DFT results

2H graphite (carbon), biaxially strained by +1% in the (0001) plane
functional: DFT (LDA)
remark: without LO-TO splitting
highest phonon wavenumber at q = 0 (without LO–TO splitting): 1525 cm-1
experimental value: unstrained C (hexagonal graphite, P63/mmc): highest zone-centre phonon 1588 cm⁻¹ (infrared spectroscopy)

ordered Ta0.25Nb0.75C [#47], under uniaxial strain of +1.5% in the [001] direction
functional: MACE-MPA-0 (machine-learned potential)
strain energy per atom: 3.360 meV per atom
applied uniaxial stress (σ > 0 for tension): 6.263 GPa